* intermetallic TiTc$_2$Ga (P4/mmm): r²SCAN (remark: the magnetic order is undecided) net spin moment 0.00 μB/atom
* NaCuSnS$_3$ (sodium copper tin sulfide) (Cmcm): r2SCAN+rVV10 modulus of rigidity 16 GPa, Young's modulus (Y) 44 GPa
* Cs2Sn3Se7 (P1): HSE06 calculated minimum direct band gap 1.70 eV
* intermetallic WIr (P4/mmm): GGA-PBE atomic volume 15.2 Å^3/atom; vs expt.: WIr (Pmma): volume = 14.78 Å³/atom (diffraction)
* NaMnO2 (Cmcm): r2SCAN+U atomic volume 10.8 Å^3/atom; vs expt.: NaMnO2 (C2/m): volume = 10.70 Å³/atom (diffraction)
* Ca$_3$Mn$_4$Si$_4$ (calcium manganese silicide) (I4/mmm): r²SCAN net spin moment 0.00 μB/atom
* intermetallic MnFeCo$_3$ (C2/m): r²SCAN net spin moment 2.35 μB/atom
* NaGeCl$_3$ (R3c): r2SCAN+rVV10 atomic volume 27.9 Å^3/atom